B2 LuAu, (1 1 0) facet, film 7.4 angstroms in thickness / r2SCAN / vacuum work function 3.52 eV
hexagonal NiTe, (11-20) facet, film 6.0 angstroms in thickness / PBE / vacuum work function 4.53 eV
W2MoSi4Ge2 in C2, (001) surface, 6.7 Å film / PBE / vacuum work function 4.40 eV
CoNiGeSi in Pmc21, (110) surface, 8.4 Å film / PBEsol / vacuum work function 4.56 eV
SbGaSe2Te in R3m, two-dimensional (2D) nanosheet, layer count 3 / r2SCAN+D3(BJ) (remark: doubtful) / vacuum work function 4.19 eV
Hf2Ni2Al in P4/mbm, (1 0 0) facet, film 3.5 angstroms in thickness / LDA / vacuum work function 3.54 eV
HfCd, (110) surface slab, approximately 9 Å thick, {100} in cubic notation, with gallium replacing the outermost cadmium / r2SCAN / vacuum work function 3.86 eV
WP in P-6m2, (11-20) facet, film 4.8 angstroms in thickness / LDA / vacuum work function 4.76 eV
NbSiC2 in R3m, (11-20) facet, film 9.6 angstroms in thickness / PBE / vacuum work function 3.94 eV
B2 CoAl, (1 1 0) facet, film 6.0 angstroms in thickness / PBE / vacuum work function 4.81 eV
CaF2-type NiSi2, (1 1 0) facet, film 3.8 angstroms in thickness / PBE / vacuum work function 4.34 eV [measured: NiSi2 (Fm-3m): work function 5.03 eV]
RuCoAl2 in P4/mmm, (1 1 0) facet, film 6.2 angstroms in thickness / PBE / vacuum work function 4.79 eV
HfVSi in P4/nmm, (1 0 0) facet, film 5.4 angstroms in thickness / LDA / vacuum work function 4.36 eV
TiVSi4 in Amm2, (0 1 0) facet, film 5.2 angstroms in thickness / revPBE / vacuum work function 4.20 eV
ThCr2Si2-type BaRu2As2 in I4/mmm, (101) surface, 7.9 Å film / PBE / vacuum work function 4.13 eV
4H-Ag in P63/mmc, (0001) surface, 11.9 Å film / PBE / vacuum work function 4.50 eV [measured: Ag (phase not stated): work function 4.5 eV (approximate value, before Cs deposition)]
yuanjiangite (AuSn), (11-20) facet, film 4.3 angstroms in thickness / LDA / vacuum work function 4.30 eV
Co in Fm-3m, (1 1 1) facet, film 15.9 angstroms in thickness / r2SCAN (remark: doubtful) / vacuum work function 5.22 eV [measured: Co (fcc, Fm-3m): work function 5 eV]
Ti2CSi in Pmc21, (010) surface, 4.7 Å film / RPBE / vacuum work function 4.26 eV
NaTl-type LiZn in Fd-3m, (111) surface, 3.5 Å film / PBE / vacuum work function 2.77 eV
MoReS4 in Cm, two-dimensional (2D) nanosheet, layer count 3 / PBE+D3(BJ) / vacuum work function 4.41 eV
LiZrNbCu in Pmm2, (0 1 0) facet, film 6.5 angstroms in thickness / PBE / vacuum work function 3.91 eV
TiWN2 in P-6m2, (11-20) surface, 7.1 Å film / PBEsol / vacuum work function 4.33 eV
MoTe2, substitutional rhenium impurity at the molybdenum site (Re_Mo) in a sheet, 8.33% Re doping / LDA / vacuum work function 3.92 eV
Y3Ag2 in P4/mbm, (1 0 0) facet, film 12.5 angstroms in thickness / RPBE / vacuum work function 3.30 eV
TiAl4 in Immm, (001) surface, 14.0 Å film / WC / vacuum work function 4.62 eV
WGeSi in I4mm, (1 1 0) facet, film 13.9 angstroms in thickness / r2SCAN / vacuum work function 4.33 eV
LaRu2P2 in I4/mmm, (1 0 1) facet, film 11.4 angstroms in thickness / PBE / vacuum work function 4.59 eV
4H-NbSe2 in P-6m2, sheet, 3 layers / PBE+D3(BJ) / vacuum work function 5.57 eV [measured: NbSe2 (P63/mmc): work function 5.9 eV]
orthorhombic NiGe, (0 0 1) facet, film 11.5 angstroms in thickness / PBE / vacuum work function 4.35 eV
Th2Cu, (101) film, about 9 Å thick, with Zn for the outermost Cu / LDA / vacuum work function 3.61 eV
TaWGe2Si2, (100) film, about 8 Å thick (on the ordered crystal's own axes) / r2SCAN / vacuum work function 4.43 eV